Simulation summary

GFN1-xTB (tight binding) gives ordered In0.5Ga0.375Al0.125N (Pm) a volume of 14.9 Å³/atom.

PBEsol gives ordered Mg1.5Zn1.5Al2N4 (C2) a volume of 11.2 Å³/atom.

PBEsol predicts that corundum-type Ti2O3 (R-3c) (+3% biaxial strain in the (0001) plane) has a volume of 10.5 Å³/atom. Experiment gives unstrained Ti2O3 (R-3c) a volume of 10.44 Å³/atom (diffraction).

rev-vdW-DF2 gives CsRbNaScF6 (P4_2/mmc) a volume of 16.9 Å³/atom.

AM05 gives Ba3SrTa2O9 (P-3m1) (-1% biaxial strain in the (11-20) plane) a volume of 15.3 Å³/atom. In the lab, unstrained Ba3SrTa2O9 (P63/mmc) shows a volume of 16.34 Å³/atom (diffraction).

LDA gives MoPt2-type VNi2 (-1% uniaxial strain along [100]) a volume of 10.6 Å³/atom. When unstrained VNi2 (Immm) is measured, the volume is 11.57 Å³/atom (diffraction).

PET-OMat-S (machine-learned potential) predicts that Ta3Nb3CN5 (P4mm) has a volume of 11.0 Å³/atom.

PBEsol gives Sc5InN6 (C2/m) a volume of 11.4 Å³/atom.

PET-MAD-S 1.6 (machine-learned potential) predicts that HfMn2 (P6_3/mmc) has a volume of 13.8 Å³/atom. In the lab, it shows a volume of 14.79 Å³/atom (diffraction).

r2SCAN predicts that h-MgO (P63/mmc) has a volume of 11.0 Å³/atom. In experiments on MgO (Fm-3m), the volume is 9.33 Å³/atom (diffraction).

PBEsol gives L12 PtNi3 (Pm-3m) a volume of 11.7 Å³/atom.

LDA predicts that LaSb2As3 (P-6m2) (+0.75% biaxial strain in the (10-10) plane) has a volume of 25.5 Å³/atom.

PBEsol gives ScGaAl2O6 (R3) a volume of 9.7 Å³/atom.

PBEsol predicts that Zr2Nb3C2N3 (Cm) has a volume of 11.3 Å³/atom.

non-SCC DFTB (tight binding) gives coesite (SiO2) (-3% biaxial strain in the (001) plane) a volume of 10.6 Å³/atom. In the lab, unstrained SiO2 (C2/c) shows a volume of 11.38 Å³/atom (diffraction).

PBE predicts that LiAgNb2O6 (R3) (+3.6% biaxial strain in the (0001) plane) has a volume of 13.3 Å³/atom.

MEAM (force field) gives LiMg (P-6m2) (-1.5% biaxial strain in the (10-10) plane) a volume of 20.7 Å³/atom.

PBE gives WRe3 (P4/mmm) a volume of 15.3 Å³/atom.

PBE gives B19 TiPt (Pmma) a volume of 15.7 Å³/atom. In experiments on TiPt (Pm-3m), the volume is 16.26 Å³/atom (diffraction).

PBE predicts that ordered InTe0.5S0.5 (R-3m) has a volume of 26.7 Å³/atom.

MACE-MPA-0 (machine-learned potential) gives TiSiN (I4_1md) (+0.8% biaxial strain in the (001) plane) a volume of 11.4 Å³/atom.

SevenNet-l3i5 (machine-learned potential) gives Hf2W2AlC3 (P-3m1) (+3% biaxial strain in the (0001) plane) a volume of 13.9 Å³/atom.

PBE predicts that In2SbBi (P2_1/m) has a volume of 31.1 Å³/atom.

LDA gives Si4C3Ge (Amm2) a volume of 12.2 Å³/atom.